formula	space group	system	method	remark	result	lab value
Cl4MnNa2	Pbam	uniaxial strain ∥ [001]: -3%	PBE	-	mean atomic volume 22.9 Å³/atom	unstrained Cl4MnNa2 (Pbam): volume 22.66 Å³/atom (diffraction)
Sn3Ge3N8	Imm2	-	PET-OMat-S+D3(BJ) (machine-learned potential)	-	mean atomic volume 11.7 Å³/atom	-
barium metal (Ba)	P6/mmm	-	AM05	doubtful: it includes the strain energy of another functional's geometry	E − E_bcc 172.2 meV per atom	-
lithium scandium tetrafluoride (LiScF4)	R-3m	-	SevenNet-l3i5 (machine-learned potential)	-	wavenumber of the lowest-lying optical phonon at the Brillouin zone centre (negative if imaginary) -140.1 cm-1	-